DFT results

At the GGA-PBEsol level, Pb2SnTiO6 (space group Fm-3m, No. 225) (+1.5% equibiaxial strain in (001)) shows a volume of 13.0 Å³/atom. According to PET-OMat-S (machine-learned potential), Ti3AuIn2 (space group P4/mmm, No. 123) (+1.5% equibiaxial strain in (001)) has a volume of 18.8 Å³/atom. At the r²SCAN level, Cd5Hg3S7Te (space group Cm, No. 8) shows a volume of 26.8 Å³/atom. According to r²SCAN, Sc2CuC2 (space group C2/m) (-2% uniaxial strain along [001]) has a volume of 13.7 Å³/atom. At the GGA-PBEsol level, NaLaZr2O6 (space group P4/mmm) shows a volume of 13.7 Å³/atom. According to PET-OMat-S (machine-learned potential), Mn4Co8ZnIn3 (space group Pm-3m, No. 221) (+0.5% equibiaxial strain in (110)) has a volume of 12.9 Å³/atom. At the r²SCAN level, LiInPb2O6 (space group P-31m) shows a volume of 13.1 Å³/atom. According to r²SCAN, InAlPAs (space group P3m1, No. 156) (+3% [1-100] uniaxial strain) has a volume of 24.6 Å³/atom. At the SevenNet-0 (machine-learned potential) level, NbNi8 (space group I4/mmm, No. 139) shows a volume of 11.4 Å³/atom. At the r²SCAN level, Al2Cu (space group I4/mmm) shows a volume of 14.2 Å³/atom. Experiment gives Al2Cu (I4/mcm) a volume of 14.96 Å³/atom (diffraction). According to SevenNet-0 (machine-learned potential), Zr3IrCo2 (space group P-3m1) has a volume of 17.1 Å³/atom. According to r²SCAN, Ta2Ti2Cu3 (space group P3m1, No. 156) has a volume of 14.7 Å³/atom. According to MACE-MPA-0+D3(BJ) (machine-learned potential), C18H8N4O2 (space group P2_1/c, No. 14) (remark: doubtful: it relaxed to a cell whose proportions differ from the given one's by over 8%) has a volume of 10.0 Å³/atom. Measurements on it find a volume of 10.16 Å³/atom (296 K, diffraction). According to HSE, Fe10MnCo (space group P-1, No. 2) (remark: doubtful) has a volume of 12.7 Å³/atom. At the GGA-PBEsol level, Au3AgSn3 (space group Cm, No. 8) (-0.5% equibiaxial strain in (100)) shows a volume of 21.5 Å³/atom. According to optPBE-vdW, La3S4 (space group R-3m) has a volume of 29.0 Å³/atom. Experimentally, La3S4 (I-43d) has a volume of 23.52 Å³/atom (diffraction). According to GGA-PBEsol, SnGa4S7 (space group Pc, No. 7) (+1% equibiaxial strain in (001)) has a volume of 23.5 Å³/atom. Experimentally, unstrained SnGa4S7 (Pc) has a volume of 22.91 Å³/atom (293 K, diffraction). At the PET-OMat-S+D3(BJ) (machine-learned potential) level, CdN3 (space group P2_1/c, No. 14) (at a pressure of 8 GPa) shows a volume of 12.9 Å³/atom. At the SevenNet-l3i5+D3(BJ) (machine-learned potential) level, Sr2AlNbO6 (space group P4/mmm) shows a volume of 12.3 Å³/atom. According to r²SCAN, TaNi7 (space group Fm-3m, No. 225) (-3% [110] uniaxial strain) (remark: doubtful) has a volume of 11.2 Å³/atom. According to r2SCAN+D3(BJ), CdGeTeO6 (space group P-31m, No. 162) (-1.5% equibiaxial strain in (0001)) has a volume of 12.2 Å³/atom. At the r²SCAN level, Ba2PtPdPb4 (space group Amm2, No. 38) shows a volume of 28.9 Å³/atom. According to MACE-MPA-0+D3(BJ) (machine-learned potential), La2Te2S (space group R-3m, No. 166) (-1.5% equibiaxial strain in (0001)) has a volume of 34.0 Å³/atom. According to GGA-PBEsol, CsMnFeO6 (space group P-31c) (remark: not the ground state) has a volume of 15.0 Å³/atom.